r²SCAN gives ZrTiZnN [P63mc] a volume of 14.7 Å³/atom.

r2SCAN+U gives WCu16Lu15O48 [Cm, monoclinic] a volume of 10.8 Å³/atom.

r²SCAN predicts that La3PS2 [Immm, orthorhombic] (no spin) has a volume of 26.3 Å³/atom.

LDA predicts that MgSi [P21/m] has a volume of 18.2 Å³/atom.

r2SCAN+rVV10 predicts that Zn3NiSr4 [Pmm2, orthorhombic] has a volume of 29.3 Å³/atom.

r²SCAN gives Cr2La3N6 [I4/mmm, tetragonal] a volume of 13.5 Å³/atom.

r²SCAN gives SnHf2O5 [Pmmn, orthorhombic] a volume of 13.1 Å³/atom.

r2SCANh gives Y3NTe3 [P2_1/c, monoclinic] a volume of 28.5 Å³/atom.

r²SCAN gives alpha-BaZrP2O8 [C2/m, monoclinic] a volume of 15.0 Å³/atom.

r2SCAN+rVV10 gives Bi2InS4 [R-3m] a volume of 25.0 Å³/atom.

r²SCAN gives Nb7SbSi8O32 [I-42m, tetragonal] a volume of 10.8 Å³/atom.

GGA-PBEsol predicts that Sc5Ru3 [P63/mcm] has a volume of 18.3 Å³/atom.

r²SCAN predicts that PbIrEr [P-62m, hexagonal] has a volume of 21.5 Å³/atom.

r2SCAN+rVV10 gives Ac4PbTe3 [I4/mmm, tetragonal] a volume of 38.1 Å³/atom.

r2SCAN+rVV10 gives Ta24B6OTe47 [Pm, monoclinic] (no spin) a volume of 26.2 Å³/atom.

r²SCAN gives Cd3O2(SO4) [P-1] a volume of 14.0 Å³/atom.

r2SCAN+rVV10 predicts that SrGeN2 [P21/c] has a volume of 15.0 Å³/atom.

HSE06 predicts that CdAg2GeS4 [Pc, monoclinic] has a volume of 23.4 Å³/atom.

r²SCAN gives Al6C3N2 [C2/m] a volume of 11.1 Å³/atom. In the lab, Al6C3N2 (R-3m) shows a volume of 11.08 Å³/atom (diffraction).

r2SCAN+rVV10 gives Rh2NaSb [Fm-3m, cubic] a volume of 15.6 Å³/atom.

r²SCAN gives RuV2 [I4/mmm, tetragonal] a volume of 13.2 Å³/atom.

r²SCAN gives AlPt2Mg3 [Fd-3m, cubic] a volume of 17.2 Å³/atom. As measured, AlPt2Mg3 (Fd-3m) has a volume of 17.12 Å³/atom (diffraction).

r²SCAN predicts that Rh6La3Sb5 [Pmmn, orthorhombic] has a volume of 21.8 Å³/atom.

HSE06 predicts that TaLiTeO6 [R3, rhombohedral] has a volume of 11.3 Å³/atom.